DFT results

DFT-LDA run on Ti2FeN (P63/mmc) finished: calculated E_g = 0.00 eV
DFT-LDA run on sulphur (#15), 6 GPa finished: calculated E_g = 0.84 eV [measured: S (native sulfur, Fddd) at ambient pressure: band gap 2.6 eV (approximate)]
HSE06+D3(BJ) run on VTiMoS₆ (#156) finished: calculated E_g = 0.00 eV
HSE06 hybrid DFT run on Fe₂WCSn (#123) finished: calculated E_g = 0.00 eV
M06-HF run on GaSCl (#160) finished: calculated E_g = 9.75 eV
HSE06 hybrid DFT run on HgCd₃Se₂Te₂ (#156) finished: calculated E_g = 0.55 eV
HSE06+D3 run on SrSb4O6Br2 (I4/mmm), +1.5% biaxial strain in the (001) plane finished: calculated E_g = 0.84 eV
DFT (PBEsol) run on AsInPbCl₆ (#149) finished: calculated E_g = 1.75 eV
DFT (PBEsol) run on GaIn₄AsSb₄ (#160) finished: calculated E_g = 0.00 eV
DFT (PBEsol) run on Cr3Ni (Pm-3n), -0.5% biaxial strain in the (001) plane finished: calculated E_g = 0.00 eV
SCAN run on ScBi (Pm-3m) finished: calculated E_g = 0.00 eV
HSE06 hybrid DFT run on calcium orthogermanate (#14) finished: calculated E_g = 5.52 eV
r²SCANh run on K2NiF4-type strontium orthotitanate, +1.5% (001) biaxial strain, out-of-plane dimension fixed finished: calculated E_g = 3.14 eV [measured: unstrained Sr2TiO4 (I4/mmm): band gap 3.52 eV (powder, 295 K, diffuse reflectance)]
HSE06 hybrid DFT run on Ba₂Sr₄TiO₈ (#139) finished: calculated E_g = 3.99 eV
DFT (PBEsol) run on NbS (I41md) finished: calculated E_g = 0.00 eV
DFT (PBEsol) run on Hf₅SnSi₂ (#140) finished: calculated E_g = 0.00 eV
vdW-DF-cx run on K₃MoTe₄ (#217) finished: calculated E_g = 0.00 eV
r²SCAN+D3(BJ)-ATM run on HfTiV₂Se₂Te₆ (#1), at the lattice parameters of HfTiZr₂Se₂Te₆ finished: calculated E_g = 0.00 eV
HSE06+D3(BJ) run on C2As2F12N2Te4 (P21/c) finished: calculated E_g = 2.16 eV
r²SCAN+D4 run on Cd3BiCl3 (Pm) (remark: doubtful: the cells may differ in a second way, such as a distortion that only some of them made, so their differences needn't come from the stated change) finished: calculated E_g = 0.85 eV
HSE06 hybrid DFT run on IrNTe (P21/c) finished: calculated E_g = 1.65 eV
DFT (PBEsol) run on NaMg₂AlSeS₃ (#8), +2% (010) biaxial strain, out-of-plane dimension fixed finished: calculated E_g = 2.77 eV
DFT (PBEsol) run on Pb₂Nb₂O₇ (#12) finished: calculated E_g = 2.41 eV
HSE06 hybrid DFT run on BaRhIrSi₂ (#119) finished: calculated E_g = 0.00 eV